Task: estimate the MACE-MPA-0 (machine-learned potential) result for Ti2W2CoCu3 (I4mm) (remark: without LO-TO splitting).
Answer: highest Γ-point phonon frequency 239 cm^-1

Task: estimate the PW91 result for pyrite-type IrO2 (+2% biaxial strain parallel to (111)) (remark: without LO-TO splitting).
Answer: highest Γ-point phonon frequency 668 cm^-1
In experiments on unstrained IrO2 (rutile, P42/mnm), the highest zone-centre phonon is 752 cm⁻¹ (Raman scattering).

Task: estimate the PET-OMAD-S (machine-learned potential) result for a sheet of GeSe (-2% biaxial strain in its plane) (remark: without LO-TO splitting).
Answer: highest Γ-point phonon frequency 220 cm^-1

Q: What does vdW-DF-C09 give for Au3Cd (Pm-3m) (under 12 GPa pressure) (remark: without LO-TO splitting)?
A: The highest Γ-point phonon frequency is 195 cm^-1.

Q: What does PET-OMAD-S (machine-learned potential) give for PbMg2SeTe2 (Imm2) (remark: without LO-TO splitting)?
A: The highest Γ-point phonon frequency is 264 cm^-1.

Q: What does MACE-MPA-0 (machine-learned potential) give for InGaAl2Se6 (R3) (remark: without LO-TO splitting)?
A: The highest Γ-point phonon frequency is 254 cm^-1.

Task: estimate the PBEsol result for MgCdZn2S4 (P3m1) (uniaxial strain ε = +1.5% along [0001]) (remark: without LO-TO splitting).
Answer: highest Γ-point phonon frequency 374 cm^-1

Q: What does PET-OMat-S (machine-learned potential) give for CrSi4NbN6 (P-3m1) (remark: without LO-TO splitting)?
A: The highest Γ-point phonon frequency is 714 cm^-1.

Q: What does MACE-MPA-0 (machine-learned potential) give for BaCuSnO4 (I4mm) (remark: without LO-TO splitting)?
A: The highest Γ-point phonon frequency is 565 cm^-1.

Task: estimate the EAM (force field) result for FeCo2PdNi4 (P-4m2) (remark: without LO-TO splitting).
Answer: highest Γ-point phonon frequency 300 cm^-1

Q: What does PBE give for RuNiAl2 (P4/mmm) (remark: without LO-TO splitting)?
A: The highest Γ-point phonon frequency is 373 cm^-1.

Task: estimate the GFN1-xTB (tight binding) result for SiC (Pmm2) (remark: without LO-TO splitting).
Answer: highest Γ-point phonon frequency 800 cm^-1
In experiments on SiC (3-layer polytype, F-43m), the highest zone-centre phonon is 795 cm⁻¹ (Raman).

Q: What does PBE give for PbCdSSe (R3m) (remark: without LO-TO splitting)?
A: The highest Γ-point phonon frequency is 277 cm^-1.

Task: estimate the RPBE result for a sheet of MoS2 (remark: without LO-TO splitting).
Answer: highest Γ-point phonon frequency 452 cm^-1

Task: estimate the MACE-MPA-0 (machine-learned potential) result for Ni2CdZnO4 (Cm) (remark: not the ground state; doubtful: it relaxed to a cell whose proportions differ from the given one's by over 8%; without LO-TO splitting).
Answer: highest Γ-point phonon frequency 539 cm^-1

Task: estimate the SevenNet-l3i5 (machine-learned potential) result for Fe5CdO8 (F-43m) (remark: without LO-TO splitting).
Answer: highest Γ-point phonon frequency 638 cm^-1